Calculated properties

[PBE+D3(BJ)] rhombohedral tungsten disulfide, -1.2% equibiaxial strain in (0001): hole effective mass m_h* harmonically averaged over directions = 0.672 m_e, E_strained − E_unstrained = 4.995 meV/atom, mean biaxial stress (tension positive) = -3.790 GPa; vs measured: WS2 (single-layer 2H, P63/mmc): hole mass = 0.45 m_e (monolayer, doped, 85 K, ARPES)
[PBE+D3(BJ)] AgInCl4 in C2/m (remark: doubtful): hole effective mass m_h* harmonically averaged over directions = 2.614 m_e